First-principles data

Q: What does PBEsol give for AgCuHgSnTe₄ (I-4) (remark: without LO-TO splitting)?
A: The highest Γ-point phonon frequency is 180 1/cm.

Q: What does r2SCAN give for 1T-TiSe2 (P-3m1)?
A: The N(E) within ~0.2 eV of EF is 0.232 states/eV per atom and the Fermi velocity averaged over the Fermi surface is 3.264 10⁵ m/s.

Q: What does PET-MAD-S 1.6 (machine-learned potential) give for Ga₃B₂NP₄ (R3m)?
A: The elastic constant C44 is 79.63 GPa, the Poisson's ratio (Hill) is 0.219, the HV (empirical estimate) is 12.69 GPa, the polycrystalline longitudinal sound velocity is 7.513 km s⁻¹, the polycrystalline shear wave velocity is 4.507 km s⁻¹ and the ΘD (elastic) is 604.6 K.

Task: estimate the PBEsol result for Ca₂La₄CoNi₃ intermetallic (Cm) ((001) in-plane biaxial strain of +2%, no out-of-plane cell relaxation).
Answer: N(E) within ~0.2 eV of EF 0.867 states/eV per atom, strain energy 6.795 meV atom⁻¹ and mean in-plane stress (negative in compression) 2.042 GPa

Task: estimate the HSEsol+SOC result for Cd₂HgZn₃S₆ (cadmium mercury zinc sulfide) (P3m1) ((10-10) biaxial strain, ε = +2%).
Answer: computed lowest direct bandgap 1.561 eV

Task: estimate the PBEsol result for KInS2 (I-4m2) (remark: without LO-TO splitting).
Answer: highest Γ-point phonon frequency 297 1/cm

Task: estimate the mBEEF result for Cs2RbInI4 (P2/m) (remark: doubtful).
Answer: mh* (harmonic average over directions) 1.812 m_e

Q: What does PBEsol give for Ga3NPSb (P1)?
A: The N(E) within ~0.4 eV of EF is 0.133 states/eV per atom.

Task: estimate the r2SCAN result for Cs3RbLi2P2 (Pm) (-1.5% uniaxial strain along [100]).
Answer: static dielectric constant 13.9

Task: estimate the r2SCAN+SOC result for HfAl7 (Fm-3m).
Answer: N(E) within ~0.2 eV of EF 0.506 states/eV per atom

Q: What does HSE06 give for AuCuZn₄ intermetallic (C2/m)?
A: The heat of formation is -0.13 eV per atom.

Q: What does HSE06+D3(BJ) give for LuScCF₂ (C2/m)?
A: The heat of formation is -2.59 eV per atom.

Task: estimate the TPSSh result for VPtGa intermetallic (F-43m) (in the NbPtGa lattice).
Answer: computed lowest direct bandgap 0.900 eV

Q: What does rVV10 give for Ta3NbSe8 (R-3m)?
A: The bulk modulus K is 40 GPa.

Task: estimate the HSE06 result for Ga₄P₂BiSb (P-4m2).
Answer: computed bandgap 0.34 eV

Q: What does r2SCAN give for TiAgAl intermetallic (P6₃/mmc) (in the TiPdAl lattice)?
A: The lowest optical phonon frequency at Γ (imaginary shown as negative) is 85.94 1/cm.

Task: estimate the MACE-MPA-0 (machine-learned potential) result for InSb₂GaAlAs₅ (Cm).
Answer: heat of formation -0.06 eV per atom

Task: estimate the PBEsol result for gahnite (zinc aluminate) (under uniaxial strain of -0.75% in the [111] direction) (remark: without LO-TO splitting).
Answer: highest Γ-point phonon frequency 755 1/cm
In experiments on unstrained ZnAl2O4 (Fd-3m), the highest zone-centre phonon is 758 cm⁻¹ (single crystal, Raman).

Task: estimate the r2SCAN result for vanadium dioxide (VO₂) (Fm-3m) (in the CrO₂ lattice).
Answer: N(E) within ~0.2 eV of EF 0.602 states/eV per atom, Fermi velocity averaged over the Fermi surface 1.526 10⁵ m/s, spin polarization near the Fermi level 100 % and max. atomic spin moment ms 1.042 μB

Task: estimate the optB86b-vdW result for ordered Ge₀.₇Si₀.₃ (R3m) (remark: doubtful: it includes the strain energy of another functional's geometry).
Answer: heat of formation 0.03 eV per atom

Q: What does r2SCAN give for MgZrN₂ (magnesium zirconium nitride) (R-3m)?
A: The volume per atom is 11.5 Å³ per atom.

Task: estimate the PET-OMat-S (machine-learned potential) result for Sc3BiSbTe (C2/c).
Answer: heat of formation -0.92 eV per atom

Task: estimate the PBEsol result for Si₅C (P3m1).
Answer: volume per atom 16.5 Å³ per atom

Task: estimate the SevenNet-0 (machine-learned potential) result for PdNi4AlP (P4/mmm).
Answer: G_Hill 52.18 GPa, Young's modulus (Voigt–Reuss–Hill average) 142.9 GPa, elastic constant C11 232.8 GPa, elastic constant C12 186.2 GPa, elastic constant C13 138.6 GPa and elastic constant C33 250.0 GPa